compound & space group & case & method & remark & result & measured \\
\hline
ScInGaAlO6 & R3 & 1 + 1 superlattice & HSE03 & - & calculated bandgap 4.53 eV & - \\
HfZrCN & P3m1 & 3 + 3 superlattice & PET-MAD-S 1.6 (machine-learned potential) & - & average volume per atom 12.3 Å^3/atom & - \\
Ti$_{2}$Cr$_{2}$CN$_{3}$ & Cmm2 & (2+2) SL & PBEsol & - & average volume per atom 8.9 Å^3/atom & - \\
tungsten disulphide (WS$_{2}$) & - & 2D form, bilayer, 180° twist, S on top of S & r2SCAN+rVV10 & - & valence band maximum below the vacuum level 5.70 eV & - \\
Cd$_{2}$SSe & C2/m & - & PBE & - & average volume per atom 22.3 Å^3/atom & - \\
zinc blende gallium(III) phosphide & - & - & revPBE & - & directionally averaged hole effective mass (harmonic mean) 0.221 m₀ & hole mass = 0.5 m_e (zincblende, 300 K) \\
HfGeSi$_{2}$O$_{8}$ & Imm2 & (1+1) SL & HSE06@PBE & - & calculated bandgap 4.69 eV & - \\
CdInAlS4 & - & sheet & RPBE+D3 & doubtful & E$_{vac}$ − E$_{CBM}$ 3.91 eV & - \\
RuPtNi$_{2}$Si$_{4}$ & Pm & (1+1) SL & LDA & doubtful: it includes the strain energy of another functional's geometry & E$_{f}$ -0.62 eV atom⁻¹ & - \\
Cs$_{2}$Na$_{2}$TeS & P4mm & (1+1) SL & PBE+D3(BJ) & - & mean clamped-ion dielectric constant 4.215; n$_{∞}$ (orientational average) 2.053; optical anisotropy Δn (n$_{e}$ − n$_{o}$) -0.015 & - \\
HfZrS2SeTe & Cm & 1 + 1 superlattice & LDA & - & DOS near E$_{F}$ (about ±0.4 eV) 0.197 states/eV per atom & - \\
Cu3Te2 & P4mm & - & PBE & - & average volume per atom 20.0 Å^3/atom & - \\
sodium niobium oxide (NaNbO$_{3}$) & Amm2 & - & PW91 & doubtful: it includes the strain energy of another functional's geometry & E$_{f}$ -2.53 eV atom⁻¹ & NaNbO3 (orthorhombic, Pbcm): formation enthalpy = -1287 kJ/mol (298 K) \\
Ag$_{2}$CuAl & P4/mmm & - & LDA & - & E$_{f}$ -0.08 eV atom⁻¹ & - \\
La$_{6}$LuSc & Pmm2 & (3+3) SL & r2SCAN & - & average volume per atom 35.0 Å^3/atom & - \\
SbTe$_{4}$ & P4/mcc & - & PET-OMat-S (machine-learned potential) & - & E$_{f}$ 0.05 eV atom⁻¹ & - \\
AuSn$_{2}$Sb$_{2}$ & Aea2 & (1+1) SL & PBE & - & Sb–neighbour distance averaged over the 4 closest atoms 3.005 Å & - \\
MnNi$_{3}$Al$_{2}$Zn$_{2}$ & P4mm & (2+2) SL & PBEsol & - & E$_{f}$ -0.37 eV atom⁻¹ & - \\
MnFePtNi & R3m & - & LAK & not the ground state; doubtful: it includes the strain energy of another functional's geometry & E$_{f}$ -0.07 eV atom⁻¹ & - \\
Ta$_{4}$MoWCo$_{2}$ & P4/nmm & (2+2) SL & PET-OMat-S (machine-learned potential) & - & E$_{f}$ -0.10 eV atom⁻¹ & - \\
CoNiSi2Ge2 & P4/mmm & 2 + 2 superlattice & PBE & - & density ρ 6.210 g/cc; average nearest-neighbor distance 2.384 Å; a-axis lattice constant 3.914 Å; lattice parameter c 11.14 Å; Si–neighbour distance averaged over the 4 closest atoms 2.346 Å; Ge–neighbour distance averaged over the 4 closest atoms 2.460 Å & - \\
Sc$_{2}$ZrAs$_{2}$S$_{2}$ & Pmmm & - & PBEsol & - & calculated bandgap 0.00 eV & - \\
cubic barium plumbate & - & - & PBEsol & - & average volume per atom 16.1 Å^3/atom & BaPbO3 (C2/m): volume = 15.47 Å³/atom (diffraction) \\
Al$_{4}$N$_{2}$PAs & Pm & - & PBEsol & - & density ρ 3.256 g/cc; average nearest-neighbor distance 2.035 Å; a-axis lattice constant 5.854 Å; unit-cell edge length b 3.475 Å; lattice parameter c 6.063 Å; angle between the a and c axes of the conventional cell 90.04 degrees & - \\
HfTiSi$_{2}$O$_{8}$ & Cmmm & (1+1) SL & HSE03 & - & calculated bandgap 2.62 eV & - \\
Pb2SSeSn2Te2 & P4/mmm & 2 + 2 superlattice & PET-MAD-S 1.6 (machine-learned potential) & - & average volume per atom 30.8 Å^3/atom & - \\
Ge$_{2}$SbScSe$_{5}$ & - & 2D form, bilayer, 0° twist, Se over deeper-lying Se & LDA & doubtful & E$_{vac}$ − E$_{F}$ 4.00 eV & - \\
Cu$_{2}$MnSnSe$_{2}$S$_{2}$ & Fmm2 & (1+1) SL & rSCAN & - & calculated bandgap 0.00 eV & - \\
GaAlS$_{3}$ & Cc & - & r2SCAN0 & - & calculated bandgap 4.21 eV & - \\
stannic oxide (SnO$_{2}$) & - & 2D form & r2SCAN+D3(BJ) & doubtful: it includes the strain energy of another functional's geometry & E$_{f}$ -1.63 eV atom⁻¹ & - \\
CuPt-ordered InAlP$_{2}$ & - & - & PBE & - & average volume per atom 23.5 Å^3/atom & - \\
HfSTe & P3m1 & - & LDA & - & DOS near E$_{F}$ (about ±0.4 eV) 0.217 states/eV per atom & - \\